DFT results

compound, symmetry, system, functional, volume [Å³/atom], lab value
Ti2Rh, I4/mmm, -, SG4, 14.9, -
epsilon-NTa, "P-62m, no. 189", -, HSE06, 11.3, volume 11.34 Å³/atom (diffraction)
HgPbSe2, "P-4m2, no. 115", -, GAM, 37.9, -
BaIn2Sc, "P4/mmm, no. 123", -, PBEsol, 28.0, -
CaLaO6Zr2, "R32, no. 155", -, HSE12s+SOC, 13.4, -
Cd2Pb4S3Se3, "C2/m, no. 12", [010] axis strained uniaxially by +0.75%, LDA, 24.2, -
CuHfRh2, "Fm-3m, no. 225", -, HSE06, 14.9, -
CuSb, "P63/mmc, no. 194", -, MS2, 18.7, -
MoPt4Ta, "Pmmm, no. 47", -, vdW-DF3-opt1, 15.4, -
beta-MoGe2, I4/mmm, -, MS-B86bl, 15.0, MoGe2 (Pnma): volume 15.65 Å³/atom (diffraction)
SSeTe2W2, "Cm, no. 8", -, r2SCAN+rVV10, 22.5, -
rhombohedral perovskite CuLaO3, -, -, r2SCAN+D3(BJ), 11.3, volume 11.54 Å³/atom (diffraction)
K2PbSnBi2, P3m1, -, r²SCAN, 39.4, -
Al3As4In, "Amm2, no. 38", -, BEEF-vdW, 25.2, -
Au, -, -, SCAN, 17.4, "volume 16.88 Å³/atom (293 K, diffraction)"
wurtzite CdS, -, +0.5% isotropic strain within the (11-20) plane, r²SCAN, 25.6, unstrained CdS (P63mc): volume 25.12 Å³/atom (diffraction)
Ag2Pd, "P-3m1, no. 164", -, PBEsol, 15.8, -
O3Sr4, "P-43m, no. 215", -, PBEsol, 25.7, -
Cs2NaCdF6, Fm-3m, +3.6% biaxial strain in the (001) plane, HSE06, 19.0, -
Pt3Ag, I4/mmm, -, optB86b-vdW, 15.7, Pt3Ag (Pm-3m): volume 14.83 Å³/atom (diffraction)
Cd4S3Se, "I4/mmm, no. 139", [100] axis strained uniaxially by -2%, HSE06, 20.8, -
AuMn3N, "P-4m2, no. 115", -, HSE06, 14.0, -
BiLa2O2PPd2, "P4mm, no. 99", under 5 GPa, r²SCAN, 18.7, -
O2Sr, "Cmcm, no. 63", [100] axis strained uniaxially by -2%, GAM, 17.9, unstrained O2Sr (I4/mmm): volume 13.76 Å³/atom (diffraction)